{"formula": "NiPS", "sg": "Pbcn", "xc": "DFT-HSE06", "theoretical energy gap [eV]": 1.94}
{"formula": "Ag2Se6UV2", "sg": "C2/m, No. 12", "xc": "DFT-HSE06", "theoretical energy gap [eV]": 0.85}
{"formula": "barium metaantimonate (BaSb2O6)", "sg": "P-31m, No. 162", "xc": "GW (G₀W₀@r2SCAN)", "theoretical energy gap [eV]": 5.65}
{"formula": "As2AuLaZn", "sg": "P3m1, No. 156", "xc": "DFT-HSE06", "theoretical energy gap [eV]": 0.00}
{"formula": "F9Mo2O2Rb", "sg": "P2/c, No. 13", "xc": "DFT-HSE06", "theoretical energy gap [eV]": 5.46}
{"formula": "HfNbTe4", "sg": "C2/m", "xc": "DFT-HSE06", "theoretical energy gap [eV]": 0.00}
{"formula": "C6H6CdN4", "sg": "P-1", "xc": "DFT-HSE06", "theoretical energy gap [eV]": 5.65}
{"formula": "AuK2Rb3Sb2", "sg": "R-3m, No. 166", "xc": "DFT-HSE06", "theoretical energy gap [eV]": 1.57}
{"formula": "C11H14ClN3O3S", "sg": "P-1", "xc": "DFT-HSE06", "theoretical energy gap [eV]": 2.70}
{"formula": "Ir6NbTa", "sg": "P4/mmm, No. 123", "xc": "DFT-r2SCAN", "theoretical energy gap [eV]": 0.00}
{"formula": "As3La2Pd4Sb", "sg": "P-4m2, No. 115", "xc": "DFT-HSE06", "theoretical energy gap [eV]": 0.00}
{"formula": "B2MnNb", "sg": "Pnma, No. 62", "xc": "DFT-r2SCAN", "theoretical energy gap [eV]": 0.00}
{"formula": "I4InKMn", "sg": "P21/m, No. 11", "xc": "r2SCAN+U+rVV10", "theoretical energy gap [eV]": 3.07}
{"formula": "AsLiNa2Se4", "sg": "I-4, No. 82", "xc": "DFT-HSE06", "theoretical energy gap [eV]": 1.80}
{"formula": "InPS4", "sg": "P-1, No. 2", "experiment": "InPS4 (I-4): band gap 3.44 eV", "xc": "DFT-HSE06", "theoretical energy gap [eV]": 2.84}
{"formula": "BaCs3F9Mn2", "sg": "P-3m1, No. 164", "xc": "DFT-HSE06", "theoretical energy gap [eV]": 5.52}